DFT results

Q: What does r²SCAN+rVV10 give for ScGeSbS4 in R3m?
A: The volume is 22 Å³/atom.

Q: What does SCAN give for tetragonal SnWSr₄O₈ in P4/mmm?
A: The volume is 14 Å³/atom.

Q: What does MACE-MPA-0 (machine-learned potential) give for cubic Cu₇Ag in Fm-3m?
A: The volume is 13 Å³/atom.

Q: What does GGA-PBEsol give for tetragonal Pd₈Mn in I4/mmm (ferromagnetic order)?
A: The volume is 14 Å³/atom.

Q: What does r²SCAN+D4 give for ZnAs2Te in R3m?
A: The volume is 25 Å³/atom.

Task: estimate the r²SCAN result for tetragonal BeLiNaGeSe₄ in I-4 (under uniaxial strain of +0.5% in the [001] direction).
Answer: volume 23 Å³/atom

Task: estimate the MACE-MPA-0 (machine-learned potential) result for BaSrAs2O6 in Cm.
Answer: volume 16 Å³/atom

Task: estimate the GGA-PBEsol result for orthorhombic Zn₄HgS₃Se₂ in Imm2.
Answer: volume 22 Å³/atom

Q: What does GGA-PBEsol give for monoclinic AlTa₅ in C2/m (external pressure of 6 GPa)?
A: The volume is 17 Å³/atom.

Task: estimate the r²SCAN result for rhombohedral Pd₆Se in R-3m.
Answer: volume 15 Å³/atom

Q: What does PET-OMAD-S (machine-learned potential) give for rhombohedral Zn₃Pb₄Se₇ in R3m (external pressure of 1 GPa)?
A: The volume is 23 Å³/atom.

Q: What does MACE-MPA-0 (machine-learned potential) give for cubic NiPtFe₆ in Fm-3m (+2.25% equibiaxial strain in (110))?
A: The volume is 12 Å³/atom.

Task: estimate the rev-vdW-DF2 result for rhombohedral InScSeTe₂ in R-3m (0% unlike-species pairs, R-3m ordering).
Answer: volume 28 Å³/atom

Experimentally, unstrained Ni (Fm-3m) has a volume of 10.94 Å³/atom (diffraction).
Q: What does GGA-PBEsol give for hcp nickel (-1% equibiaxial strain in (10-10))?
A: The volume is 10 Å³/atom.

Task: estimate the SevenNet-l3i5 (machine-learned potential) result for tetragonal FeMnYGe₂ in I-4m2 (+0.75% equibiaxial strain in (001)).
Answer: volume 17 Å³/atom

Task: estimate the GGA-PBEsol result for Al2CuAgO4 in P-6m2.
Answer: volume 10 Å³/atom